Calculated properties

According to AM05, ScGaSi2 [P-3m1] (remark: doubtful: it includes the strain energy of another functional's geometry) has a heat of formation of -0.35 eV/atom.
According to HSE06, Ag3 P11 [Cm] (at 1.5 gigapascals) has a calculated band gap of 1.46 eV.
According to AM05, Bi2Ir2O7 pyrochlore has an average DOS within approximately ±0.4 eV of the Fermi level of 0.344 states/eV per atom.
According to SCAN+rVV10, Nb3AlN2 [P63/mmc] (-2% biaxial strain in the (0001) plane) has an average DOS within approximately ±0.4 eV of the Fermi level of 0.604 states/eV per atom.
At the LDA level, Ni2 Np1 Si2 [I4/mmm] shows a total magnetic moment per atom of 0.00 Bohr magnetons per atom.
According to r2SCAN+D3(BJ), MoW3S7Se [P3m1] has an average volume per atom of 18.2 Å^3/atom.
At the r²SCAN level, Al4 Co5 Cu1 [P4/mmm] (at 10 gigapascals) shows a relative volume variation of -5.105 %.
According to r²SCAN, Cu3 K2 Rb1 Sb2 [R-3m] has a θD from elastic constants of 177.7 K.
According to r2SCAN+rVV10, Mo1 S8 Ti1 W2 [P3m1] (-1.6% (0001) biaxial strain) has a ΔE vs. the undeformed cell of 8.718 meV atom⁻¹ and a mean in-plane normal stress in the tension-positive convention of -4.730 GPa.
At the HSE06 level, F6 Hg1 Mo1 [R-3m] (remark: doubtful: it includes the strain energy of another functional's geometry) shows a heat of formation of -2.15 eV/atom.
At the GGA-PBEsol level, Hf1 S3 Sr1 [I4/mcm] shows a CBM effective mass of 0.33 m_e.
According to HSE06, Al6 As5 P1 [R3] (same cell size and shape as Ga6PAs5) has a calculated minimum direct band gap of 2.676 eV and a median energy of optical transitions of 5.444 eV.
At the RPA@r2SCAN level, Ag1 Sc1 Se2 [P3m1] shows a heat of formation of -1.23 eV/atom.
At the SG4 level, Cu1 In3 Lu4 [P4/mmm] (+1.6% (001) biaxial strain) (remark: doubtful) shows an average DOS within approximately ±0.2 eV of the Fermi level of 0.679 states/eV per atom.
According to PBE+U, O9 S3 V2 [P1] has a lattice parameter a of 7.422 Å, a lattice parameter b of 8.021 Å and a unit-cell parameter c of 8.023 Å.
At the GGA-PBEsol level, hexagonal Rb2MnF6 (ferromagnetic (0001) planes stacked antiferromagnetically) shows a highest spin moment of any atom of 2.376 μB and a ΔE vs. FM start of 0.31 meV per Mn atom.
At the HSE06 level, Li2HgGeS2Se2 [Fmm2] (+1% biaxial strain in the (001) plane) shows an average volume per atom of 23.1 Å^3/atom.
At the GGA-PBEsol level, Gd3NbO7 [C2221] (at 15 GPa) shows a maximum distance from Gd to its first-shell neighbors of 2.513 Å and a relative volume variation of -8.376 %.
According to GGA-PBEsol, Fe2 Mn6 Pd1 [C2/m] (-0.8% (001) biaxial strain) (remark: not the ground state; doubtful) has an average volume per atom of 10.9 Å^3/atom.
According to GGA-PBEsol, BaLaTi2O6 [P4/mmm] (at 15 GPa) has an average volume per atom of 11.5 Å^3/atom.
According to r2SCAN+rVV10, Ir1 Sn1 Te4 [P2/m] has an incompressibility of 52 GPa.
According to LDA, In4 N1 P2 Sb1 [P3m1] (P3m1 configuration, 30% heteroatomic pairs) has an average DOS within approximately ±0.4 eV of the Fermi level of 0.128 states/eV per atom.
At the r²SCAN level, zinc-blende HgSe shows an average volume per atom of 29.5 Å^3/atom. Experiment gives it a volume of 27.98 Å³/atom (diffraction).
At the GGA-PBEsol level, F5 O1 V2 [C2] (-2.4% (001) biaxial strain) (remark: doubtful: differences from other cells or methods may come from unequal k-meshes, smearings or other settings) shows a highest spin moment of any atom of 1.091 μB.
According to MVS, Mg1 O3 Sn2 [Pmn21] has a hole conductivity effective mass (directional harmonic mean) of 0.464 m_e and a median energy of optical transitions of 4.104 eV.
According to vdW-DF-C09, Mg2 S1 Te1 [Pmc21] has a heat of formation of -1.19 eV/atom.
According to GGA-PBEsol, CmO2 [Fm-3m] (-0.5% (111) biaxial strain) has a lattice parameter a of 5.346 Å, a density ρ of 12.13 g/cm³, an average nearest-neighbor distance ⟨dNN⟩ of 2.310 Å, a shortest Cm–neighbor distance in the first coordination shell of 2.310 Å, a maximum distance from Cm to its first-shell neighbors of 2.330 Å and an out-of-plane strain normal to (111) of 0.643 %.
At the LDA level, Ir2 Mg1 O6 [P-421m] shows an average DOS within approximately ±0.4 eV of the Fermi level of 0.585 states/eV per atom.
At the HSE06 level, La1 Mo1 N3 [P21/m] ((001)-plane biaxial strain: +2%, cell clamped out of plane) shows a calculated band gap of 2.33 eV.
At the r²SCAN level, C6 N6 Pt1 Rb2 [P-31m] shows an average volume per atom of 23.4 Å^3/atom.
At the HSE06 level, Cr1 N4 Nb1 Zr2 [I-4m2] (ferromagnetic (110) planes stacked antiferromagnetically) shows a calculated band gap of 0.00 eV.
According to r²SCAN, C3 Si7 [Cm] (+0.8% (001) biaxial strain) has an average DOS within approximately ±0.2 eV of the Fermi level of 0.095 states/eV per atom, a ΔE vs. the undeformed cell of 1.724 meV atom⁻¹ and a mean in-plane normal stress in the tension-positive convention of 2.445 GPa.